Calculated properties

Experiment gives unstrained SnS (Pnma) a volume of 24.54 Å³/atom (diffraction).
Q: What does PET-MAD-S 1.6 (machine-learned potential) give for the tin sulfide SnS [P21/m, no. 11] (+3% biaxial strain in the (010) plane)?
A: The volume is 26.2 Å^3/atom.

Task: estimate the r2SCAN result for the iron rhodium silicide Fe2Rh5Si [Pbam, no. 55].
Answer: volume 13.3 Å^3/atom

Q: What does HSE06 give for Al6Pb5 intermetallic [R-3c, no. 167] (remark: doubtful: it includes the strain energy of another functional's geometry)?
A: The formation enthalpy is 0.28 eV per atom.

Q: What does SOGGA give for La3RuSn intermetallic [Pm-3m, no. 221]?
A: The bulk modulus B is 61 GPa.

Q: What does r2SCAN give for the platinum oxide Pt5O8 [F-43m, no. 216] (on the lattice of Ni5O8)?
A: The mean nearest-neighbour (NN) spacing is 1.937 angstrom and the Pt-site bond distance averaged over the first neighbor shell is 1.953 angstrom.

Q: What does PBEsol give for the aluminum zirconium titanium oxide Al4ZrTi2O12 [R-3, no. 148] (+1.5% uniaxial strain along [11-20]) (remark: doubtful)?
A: The m_e* is 2.46 m_e.

Q: What does HSE06 give for elpasolite Cs2NaScCl6 (+2% biaxial strain in the (001) plane, other dimensions held)?
A: The computed bandgap is 5.54 eV.

Task: estimate the LDA result for CoNi3Al2 intermetallic [Pmmm, no. 47] (spins parallel).
Answer: net magnetization 0.27 Bohr magnetons per atom

Task: estimate the MS-PBEl result for the magnesium vanadium selenide MgVSe2 [C2/m, no. 12].
Answer: m_e* 1.02 m_e

Task: estimate the HSE06 result for the sodium gold telluride Na3AuTe2 [I4132, no. 214] (+2.4% uniaxial strain along [111]).
Answer: computed bandgap 2.90 eV

Task: estimate the HSE06 result for FeCo2Ni intermetallic [I-4m2, no. 119] (+0.8% biaxial strain in the (001) plane).
Answer: computed bandgap 0.00 eV

Q: What does N12 give for the cesium potassium rubidium oxide Cs3KRb2O6 [Imm2, no. 44] (+1.2% biaxial strain in the (001) plane)?
A: The computed smallest direct gap is 2.034 eV.

Q: What does PBEsol give for HfFeRhTl intermetallic [F-43m, no. 216]?
A: The elastic tensor component C44 is 97.65 GPa, the ν (Hill average) is 0.312, the longitudinal sound speed in the polycrystalline material is 4.561 km s⁻¹, the aggregate shear-wave velocity V_S is 2.385 km s⁻¹ and the θ_D^el is 316.6 K.

Q: What does r2SCAN give for HfGe2SiO8 [Pmmn, no. 59]?
A: The density is 6.810 g/cm3, the mean nearest-neighbour (NN) spacing is 1.848 angstrom, the a is 6.242 angstrom, the cell length b is 6.400 angstrom, the cell parameter along the c axis is 5.857 angstrom and the average of the 6 shortest interatomic distances from the Ge site is 1.918 angstrom.

Q: What does MS-PBEl give for Al3B4N6As [R3m, no. 160]?
A: The electronic DOS in a window of about ±0.4 eV centered on the Fermi energy is 0.055 states/eV per atom.

Task: estimate the MS1 result for Ba2PdLi3Ga4 intermetallic [P-4m2, no. 115].
Answer: electronic DOS in a window of about ±0.2 eV centered on the Fermi energy 0.631 states/eV per atom

Task: estimate the PBEsol result for Sn5GePb4 [Cm].
Answer: electronic DOS in a window of about ±0.2 eV centered on the Fermi energy 0.176 states/eV per atom

Q: What does PBEsol give for CoPd [P4/mmm]?
A: The lowest zone-centre optic mode frequency (negative when imaginary) is 170.5 1/cm.

Task: estimate the r2SCAN result for FeCo3Ni4 intermetallic [Immm, no. 71] (+0.8% biaxial strain in the (100) plane).
Answer: volume 10.8 Å^3/atom

Q: What does GFN1-xTB (tight binding) give for InAl4P4As [I-4, no. 82]?
A: The bulk modulus B is 69 GPa.

Task: estimate the TASK result for Ga2STe2 [Imm2] (+1.5% biaxial strain in the (100) plane).
Answer: m_e* 0.36 m_e

Q: What does PBEsol give for the calcium indium bromide CaInBr3 [R3m, no. 160] (remark: without LO-TO splitting)?
A: The highest Γ-point phonon frequency is 206 1/cm.

Q: What does MACE-MPA-0 (machine-learned potential) give for LiNbRhIn intermetallic [F-43m, no. 216]?
A: The isotropic shear modulus μ (Hill approximation) is 75.51 GPa, the polycrystalline Young's modulus (Hill) is 194.6 GPa, the elastic tensor component C11 is 225.7 GPa, the elastic tensor component C12 is 117.6 GPa, the elastic tensor component C44 is 94.46 GPa and the ν (Hill average) is 0.289.

Task: estimate the PBEsol+D3 result for Li2CdSiTe4 [I-42m, no. 121].
Answer: volume 29.1 Å^3/atom